Simulation summary

With DFT (r2SCAN), we obtain for orthorhombic WTiO4 (Pmn21, orthorhombic) a volume of 10.9 Å³/atom. Calculations on alpha-Sr3P2O8 (R-3m, rhombohedral) with MACE-MPA-0 (machine-learned potential) yield a volume of 13.3 Å³/atom. Measurements on it find a volume of 12.76 Å³/atom (diffraction). With PET-OMat-S (machine-learned potential), we obtain for rhombohedral Nb2Si3C5 (R3m, rhombohedral) a volume of 12.0 Å³/atom. Calculations on HoNi4As2 (P42/mnm) with DFT-PBE yield a volume of 14.1 Å³/atom. With DFT-PBE, we obtain for AgSn2 (I4/mmm) a volume of 24.3 Å³/atom. Calculations on trigonal MgCd2O3 (P3m1, trigonal) with PET-OMat-S (machine-learned potential) yield a volume of 15.5 Å³/atom. Calculations on trigonal ordered WS1.25Se0.75 (P3m1, trigonal) with GFN1-xTB (tight binding) yield a volume of 17.7 Å³/atom. Calculations on orthorhombic SrPbLa4O8 (Amm2, orthorhombic) with DFT-PBE yield a volume of 18.0 Å³/atom. Calculations on cubic Mo6NiRh (Pm-3, cubic) with PET-OMAD-S (machine-learned potential) yield a volume of 14.5 Å³/atom. With Stillinger-Weber (force field), we obtain for trigonal Zn3S2Te (P3m1, trigonal) (biaxially strained by -1% in the (0001) plane) a volume of 22.7 Å³/atom. With DFT-PBE, we obtain for cubic ordered In0.75Ga0.25As (P-43m, cubic) (+0.8% [111] uniaxial strain) a volume of 28.2 Å³/atom. With DFT-PBE, we obtain for Mn6IrAu (P-6m2) a volume of 12.1 Å³/atom.